Computed values

zabuyelite (dilithium carbonate); G0W0 with the Bethe-Salpeter equation (from r2SCAN) (remark: estimated for the indirect exciton, with the direct one at 6.18 eV); calculated optical bandgap at the G0W0/BSE level: 6.04 eV; vs experiment: optical gap 7.5 eV (roughly, between 7.1 and 7.6 eV by the onset's assumed shape, at 295 K, by reflection electron energy loss spectroscopy)
Ba$_3$SiO$_5$ (tribarium silicate) (I4/mcm, #140); G0W0 with the Bethe-Salpeter equation (from r2SCAN); calculated optical bandgap at the G0W0/BSE level: 5.08 eV; lowest direct exciton energy (G0W0+BSE): 5.11 eV; calculated binding energy of the exciton associated with the optical gap: 0.65 eV
ordered Cd$_{0.25}$Zn$_{0.75}$S (P$\bar{4}$3m, #215); G0W0 with the Wannier-Mott model (from r2SCAN) (remark: with the binding by the Wannier-Mott model); calculated optical bandgap at the G0W0/BSE level: 3.21 eV; lowest direct exciton energy (G0W0+BSE): 3.21 eV; vs experiment: Cd0.25Zn0.75S (alloy, P63mc): band gap 3.2 eV (film, optical absorption)
Ba$_4$PtTi$_3$O$_{12}$ (R$\bar{3}$m, #166); G0W0 with the Bethe-Salpeter equation (from r2SCAN) (remark: estimated for the indirect exciton, with the direct one at 2.93 eV); calculated optical bandgap at the G0W0/BSE level: 2.80 eV